We ran DSH on B₃N₂As (I4̄m2) (-2.4% [001] uniaxial strain) and found that its calculated smallest direct gap is 2.023 eV.
We ran SCAN+rVV10 on IBr3 (P-1) (at 1 GPa) and found that its calculated smallest direct gap is 1.107 eV.
When SrNiF₆ (R3̄m) ((112̄0) biaxial strain, ε_∥ = -4.5%, ε_⊥ = 0) is calculated with PBE0, the calculated smallest direct gap is 4.534 eV.
We ran optB86b-vdW on ordered Mg₀.₇₅Zn₀.₂₅Se (Amm2) and found that its calculated smallest direct gap is 1.998 eV.
When Na₄BaSb₂ (R3̄m) (fixed Na₄BaAs₂ cell) is calculated with GW (G0W0 from PBEsol), the calculated smallest direct gap is 1.835 eV.
We ran HSE on Ba₂CaS₃ (Immm) and found that its calculated smallest direct gap is 3.182 eV and its hole mass (harmonic mean over directions) is 0.567 m_e.
We ran HLE17 on In₂AlAs₂P (Cm) and found that its calculated smallest direct gap is 0.912 eV.
When SnHg3ZnTe5 (R3m) is calculated with PBE0, the calculated smallest direct gap is 1.319 eV.
We ran DFT-LDA on LiAg₂SbS₄ (I4̄) and found that its calculated smallest direct gap is 0.475 eV.
We ran vdW-DF3-opt2 on KIrTe₂ (P6₃/mmc) and found that its calculated smallest direct gap is 0.760 eV.
When BaPbTe₂ (R3m) is calculated with B3LYP, the calculated smallest direct gap is 2.402 eV.
We ran PBE0-1/3 on LaAgF₄ (P4/mmm) and found that its calculated smallest direct gap is 6.567 eV and its median energy of the optical transitions is 15.69 eV.
When LuTiNO2 (I212121) is calculated with SCAN0, the calculated smallest direct gap is 3.769 eV.
When ZnAsP (Cm) (on the lattice of HgAsP) is calculated with r²SCAN, the calculated smallest direct gap is 0.590 eV.
When Al2AsSb (R3m) is calculated with HSE, the calculated smallest direct gap is 1.131 eV.
We ran HSE12s on CdZn₅S₄Te₂ (P3m1) (fixed MgZn₅S₄Te₂ cell) and found that its calculated smallest direct gap is 0.511 eV.
As measured, unstrained ZnTe (F-43m) has a band gap of 2.26 eV. We ran GGA-PBEsol on ZnTe (F4̄3m) (-1.6% [111] uniaxial strain) and found that its calculated smallest direct gap is 1.185 eV.
When ordered Cs₀.₅Na₀.₅LaO₂ (P6̄m2) is calculated with HSE, the calculated smallest direct gap is 4.487 eV.
In the lab, CdS (wurtzite, P63mc) shows a band gap of 2.42 eV (at Γ). We ran HSE on CdS (I4/m) and found that its calculated smallest direct gap is 2.308 eV.
We ran HSEsol on NaRhSe2 (P-3m1) and found that its calculated smallest direct gap is 1.765 eV.
When GaAl2N3 (alloy, P63mc) is measured, the band gap is 4.87 eV (film, optical transmittance and reflectance). When GaAl₂N₃ (I4̄m2) (-4.5% [001] uniaxial strain) is calculated with rMGGAC, the calculated smallest direct gap is 4.183 eV.
When NaS (R3m) is calculated with HSE, the calculated smallest direct gap is 2.260 eV.
When Sr₂TeBr₂ (R3̄m) (+2.25% strain along the [0001] axis, no transverse cell relaxation) is calculated with DFT-LDA, the calculated smallest direct gap is 2.980 eV.
We ran DSH on ordered Rb₀.₅Cs₀.₂₅K₀.₂₅AgSe (C2/m) (fixed Rb₂CsKAg₄Te₄ cell) and found that its calculated smallest direct gap is 1.476 eV.